Computed values

DFT (PBE) predicts that trigonal titanium niobium aluminum carbide (Ti3NbAl2C2) (P3m1, #156) has a lattice constant a of 3.069 Å and a lattice constant c of 13.85 Å.

DFT (PBE) gives a gallium atom occupying a silicon lattice site in orthorhombic ordered Sn0.5Si0.5O2 (Cmmm, #65) (12.5% Ga doping) a lattice constant a of 6.371 Å, a lattice constant b of 6.519 Å, a lattice constant c of 2.999 Å, a mean distance from the doped site to its 6 nearest neighbours of 2.008 Å and a change in volume per atom of 1.737 %.

rev-vdW-DF2 predicts that orthorhombic lead selenide (PbSe) (Cmcm, #63) has a lattice constant a of 4.280 Å, a lattice constant b of 12.00 Å and a lattice constant c of 4.472 Å.

In experiments on As2Se3 (P21/c), a = 4.3, b = 9.94, c = 12.906 Å (X-ray diffraction, on the paper's own axes) and the density is 4.85 g/cm³ (monoclinic, single crystal, 293 K). r²SCAN+D3(BJ) predicts that monoclinic As2Se3 (P2_1/c, #14) has a lattice constant a of 4.338 Å, a lattice constant b of 9.997 Å, a lattice constant c of 12.79 Å, a density of 4.908 g/cm³, a mean distance to the nearest neighbour of 2.406 Å and a β of the conventional cell of 109.3 °.

DFT (PBEsol) predicts that a boron atom occupying a nitrogen lattice site (site 2 of 2) in orthorhombic Nb4CN3 (Cmmm, #65) (8.33% B doping) has a lattice constant a of 6.234 Å, a lattice constant b of 8.842 Å, a lattice constant c of 3.120 Å, a mean distance from the doped site to its 6 nearest neighbours of 2.220 Å and a change in volume per atom of 0.916 %.

DFT (PBE) predicts that GeSi7 (C2/m) has a lattice constant a of 15.55 Å, a lattice constant b of 7.778 Å, a lattice constant c of 5.498 Å and a β of the conventional cell of 90.00 °.

DFT (PBE) predicts that a sulfur atom occupying a nitrogen lattice site (site 1 of 6) in trigonal indium aluminum nitride (In2AlN3) (P3m1, #156) (substituted fraction x = 1/18) has a lattice constant a of 3.462 Å, a lattice constant c of 17.02 Å, a mean distance from the doped site to its 4 nearest neighbours of 2.478 Å and a change in volume per atom of 3.689 %.

DFT (PBEsol) predicts that WMoO6 (P4cc) has a lattice constant a of 5.200 Å, a lattice constant c of 7.975 Å, a density of 5.788 g/cm³, a mean distance to the nearest neighbour of 1.812 Å and a mean distance from W to its 5 nearest neighbours of 1.867 Å.

DFT (r2SCAN) gives a gallium atom occupying a mercury lattice site (site 1 of 4) in orthorhombic ordered Cd0.25Hg0.75Te (Pmm2, #25) (substituted fraction x = 1/12) a lattice constant a of 4.625 Å, a lattice constant b of 18.81 Å, a lattice constant c of 6.512 Å, a mean distance from the doped site to its 4 nearest neighbours of 2.694 Å and a change in volume per atom of -0.319 %.

DFT (PBEsol) gives tetragonal hafnium tantalum carbide (HfTa2C3) (I4/mmm, #139) a lattice constant a of 3.175 Å and a lattice constant c of 13.46 Å.

DFT (PBE) gives a tellurium atom occupying a selenium lattice site (next to 4 Mg and 2 Zn) in tetragonal ordered Mg0.5Zn0.5Se (P4/mmm, #123) (substituted fraction x = 1/16) a lattice constant a of 3.874 Å, a lattice constant c of 5.466 Å, a mean distance from the doped site to its 6 nearest neighbours of 2.843 Å and a change in volume per atom of 1.727 %.

DFT (r2SCAN) predicts that a gallium atom occupying a tin lattice site in orthorhombic ordered Sn0.25Ge0.75 (Fmm2, #42) (substituted fraction x = 1/8) has a lattice constant a of 4.146 Å, a lattice constant b of 9.960 Å, a lattice constant c of 10.40 Å, a mean distance from the doped site to its 4 nearest neighbours of 2.480 Å and a change in volume per atom of -1.539 %.